Calculated properties

| compound | space group | system | method | remark | highest optical phonon frequency at Γ [1/cm] | measured |
|---|---|---|---|---|---|---|
| ruthenium ditelluride | Pa-3 | - | DFT-r2SCAN | without LO-TO splitting | 229 | highest zone-centre phonon 247 cm⁻¹ (single crystal, 80 K, far-infrared reflectance peak) |
| intermetallic RuRhAl2 | P4/mmm | -1% [110] uniaxial strain | MACE-MPA-0 (machine-learned potential) | without LO-TO splitting | 361 | - |